Simulation summary

HfZrS<sub>3</sub>Te [Cm], +1.5% biaxial strain in the (100) plane, other dimensions held by r²SCAN+SOC -> calculated minimum direct band gap 0.412 eV
β-TeO<sub>3</sub> by SOGGA11-X -> mean atomic volume 11 Å³/atom [experimental value: volume = 11.35 Å³/atom (diffraction)]